Calculated properties

| crystal | symmetry | system | functional | remark | result | lab value |
|---|---|---|---|---|---|---|
| RbLiZnSe2 | I-4m2 | - | mBEEF | - | volume 25.0 Å^3/atom | - |
| Nb2Pd | #69 | - | LDA | - | average DOS within approximately ±0.2 eV of the Fermi level 0.685 states/eV per atom; average electron speed at the Fermi level 5.221 10⁵ m/s | - |
| AgCoSe2 | #122 | - | HSE06 | doubtful | volume 24.2 Å^3/atom | - |
| Al5Si | #65 | - | PBEsol | - | room-temperature resistivity 5.2 micro-ohm cm | - |
| H2AlBr5 | P1 | - | rVV10 | without LO-TO splitting | highest phonon wavenumber at q = 0 (without LO–TO splitting) 2253 cm^-1 | - |
| Sb2S3 | #14 | +1.6% (010) biaxial strain | r2SCAN+D3(BJ) | - | minimum optical phonon frequency ω_min at the Γ point (imaginary modes negative) 28.00 cm^-1 | - |
| TiWRhGa | #44 | - | PBEsol | - | volume 14.5 Å^3/atom | - |
| LaIrSn3 | I4mm | - | rMS-RPBEl | - | average DOS within approximately ±0.2 eV of the Fermi level 0.335 states/eV per atom | - |
| In2Al2AsBi3 | #156 | - | r2SCAN | - | minimum optical phonon frequency ω_min at the Γ point (imaginary modes negative) 23.43 cm^-1 | - |
| Mn2CoGe | F-43m | +4.5% shear strain between [110] and [001] | HSE06 | doubtful: the run may have ended in a false, metastable or unconverged electronic or spin state | magnetic moment 2.25 μB per atom | unstrained Mn2CoGe (F-43m): saturation moment per atom = 0.7475 μB (polycrystal, 5 K, SQUID) |
| Al6N3PAs2 | #157 | - | HSE06 | - | volume 15.6 Å^3/atom | - |
| LuSc2Sn3O6 | #12 | - | SevenNet-l3i5 (machine-learned potential) | - | formation enthalpy -2.48 eV/atom | - |
| Ti2Ru3Bi2 | #160 | - | optB88-vdW | doubtful: it includes the strain energy of another functional's geometry | formation enthalpy -0.11 eV/atom | - |
| Y2SbSe | #166 | - | WC | - | formation enthalpy -1.55 eV/atom | - |
| NaTaOCl4 | #5 | - | LDA | - | formation enthalpy -2.14 eV/atom | - |
| Ba2MgSeO6 | #225 | - | PBEsol | - | isotropic Poisson ratio (VRH) 0.242; longitudinal acoustic velocity (polycrystalline average) 6.135 km/s; transverse elastic wave velocity in the polycrystal 3.580 km/s; ΘD (elastic) 509.8 K | - |